compound, symmetry, case, theory, remark, result, lab value
CrMoF₆, #148, temperature: 300, Boltzmann equation in r²SCAN+U+rVV10, without scattering by spins, "isotropic average of κph (300 K, r²SCAN+U including dispersion interactions) 12.5 W/m·K; lowest directional κL at room temperature (r2SCAN+U, phonon BTE) 10.85 W/m·K; κL,max/κL,min at room temperature from the r²SCAN+U phonon BTE 1.44", -
layered lithium cobalt dioxide, #166, temperature: 300, Boltzmann equation in r²SCAN+U+rVV10, -, "isotropic average of κph (300 K, r²SCAN+U including dispersion interactions) 34.3 W/m·K; lowest directional κL at room temperature (r2SCAN+U, phonon BTE) 9.83 W/m·K; κL,max/κL,min at room temperature from the r²SCAN+U phonon BTE 4.73; mean relative phonon linewidth at room temperature (BTE, r2SCAN+U) 1.30 %; κC/(κP + κC) at room temperature (r2SCAN+U phonon BTE) 1.00 %", "thermal conductivity 4 W/(m K) (polycrystal, 280 K, steady-state)"
NaTi₂Cl₉, #176, temperature: 300, Boltzmann equation in r²SCAN+U+rVV10, -, "isotropic average of κph (300 K, r²SCAN+U including dispersion interactions) 0.63 W/m·K; lowest directional κL at room temperature (r2SCAN+U, phonon BTE) 0.54 W/m·K; κL,max/κL,min at room temperature from the r²SCAN+U phonon BTE 1.54; mean relative phonon linewidth at room temperature (BTE, r2SCAN+U) 7.04 %; κC/(κP + κC) at room temperature (r2SCAN+U phonon BTE) 42.80 %", -